[HSE] manganese aluminum boride MAB phase (remark: doubtful: the run may have ended in a false, metastable or unconverged electronic or spin state): DOS within ~0.2 eV of EF = 0.103 states/eV per atom, spin polarisation of the electronic states near the Fermi level = 99.21 %, maximum site-projected spin moment = 0.624 μ_B; vs observed: ordered moment 0.71 μB (for Mn, at 1.6 K, by neutron diffraction)
[WC] W3Rh [Pm-3n]: DOS within ~0.2 eV of EF = 1.119 states/eV per atom
[GGA-PBEsol] hexagonal PdNiP [P-62m]: DOS within ~0.2 eV of EF = 0.630 states/eV per atom
[HSE] tetragonal YCuSi [P4/nmm]: DOS within ~0.2 eV of EF = 0.231 states/eV per atom, G_Hill = 62.36 GPa, E_VRH = 153.7 GPa, elastic constant C11 = 175.1 GPa, elastic constant C12 = 40.78 GPa, elastic constant C13 = 68.31 GPa